Calculated properties

- Ti₆Mn₉BeGa₂ [C2]: DFT (r2SCAN) volume per atom 14.5 A^3/atom
- Zn₄HfN₄ [C2/c]: DFT (r2SCAN) volume per atom 13.0 A^3/atom
- HfInBiSe [C2/c]: r2SCAN+rVV10 volume per atom 25.5 A^3/atom
- WCrTc₂ [Fm3̄m]: DFT (r2SCAN) volume per atom 14.4 A^3/atom
- Ti₂GeO₃ [Pmc2₁]: r2SCAN+U volume per atom 13.2 A^3/atom
- ZrO₂ [P3]: DFT (r2SCAN) volume per atom 10.5 A^3/atom [expt.: ZrO2 (P21/c): volume 11.72 Å³/atom (diffraction)]
- Cu₂SiO₅ [P2₁]: DFT (r2SCAN) volume per atom 11.6 A^3/atom
- Cu₃Zn₂O₅ [I4/mmm]: DFT (r2SCAN) volume per atom 9.9 A^3/atom
- RhTaMoO₇ [C222₁], spin polarization neglected: r2SCAN+rVV10 volume per atom 11.2 A^3/atom
- Ba3BiO6 [P21/c]: DFT (r2SCAN) volume per atom 18.4 A^3/atom
- Sr3MgPtO6 [R-3c]: DFT (r2SCAN) volume per atom 13.5 A^3/atom [expt.: volume 13.56 Å³/atom (293 K, diffraction)]
- SrInRuO₅ [P2₁2₁2₁]: r2SCAN+rVV10 volume per atom 12.6 A^3/atom
- ZrNb2O5 [C2/m]: DFT (r2SCAN) volume per atom 12.8 A^3/atom
- BeBr₂ [Pca2₁]: rev-vdW-DF2 volume per atom 24.4 A^3/atom [expt.: BeBr2 (Ibam): volume 26.77 Å³/atom (diffraction)]
- HfFeP [Pnma]: DFT (PBEsol) volume per atom 13.2 A^3/atom
- CoSn2O2F3 [P21/c]: r2SCAN+U+rVV10 volume per atom 14.2 A^3/atom
- Er₂TiS₅ [Pbam]: r2SCAN+rVV10 volume per atom 19.2 A^3/atom
- MgCo2S4 [Fd-3m]: DFT (r2SCAN) volume per atom 16.6 A^3/atom
- Cu₅In₃ [Pmm2]: DFT (r2SCAN) volume per atom 15.6 A^3/atom
- AlPO₄ [P4̄3m]: DFT (r2SCAN) volume per atom 9.3 A^3/atom [expt.: AlPO4 (P3121): volume 12.86 Å³/atom (diffraction)]
- TaFe₃ [P4/mmm]: DFT (r2SCAN) volume per atom 12.8 A^3/atom
- YGaMoO₆ [P3̄1c]: DFT (r2SCAN) volume per atom 12.1 A^3/atom
- ScOs₂As [Fm3̄m]: r2SCAN+rVV10 volume per atom 14.8 A^3/atom
- NiGaF₅ [I4̄2d]: r2SCAN+U volume per atom 11.0 A^3/atom
- Cs4AgI3 [Im-3m]: DFT (r2SCAN) volume per atom 48.1 A^3/atom
- Nb5Pd [Cmmm], no spin: DFT (r2SCAN) volume per atom 17.4 A^3/atom
- cation-ordered rocksalt Li₃NbO₄: DFT (r2SCAN) volume per atom 9.2 A^3/atom [expt.: volume 9.30 Å³/atom (295 K, diffraction)]
- orthorhombic LaTiO3 [Pnma]: r2SCANh volume per atom 12.5 A^3/atom [expt.: volume 12.52 Å³/atom (diffraction)]
- ScCr₂Co [Pmma]: DFT (r2SCAN) volume per atom 14.3 A^3/atom
- Cr₅Mn₄FeH₁₀ [P4/m]: DFT (r2SCAN) volume per atom 7.0 A^3/atom
- Ba4Zn3Fe2Si3O16 [P1]: DFT (r2SCAN) volume per atom 15.2 A^3/atom
- RhOSe [Pnma]: r2SCAN+rVV10 volume per atom 15.2 A^3/atom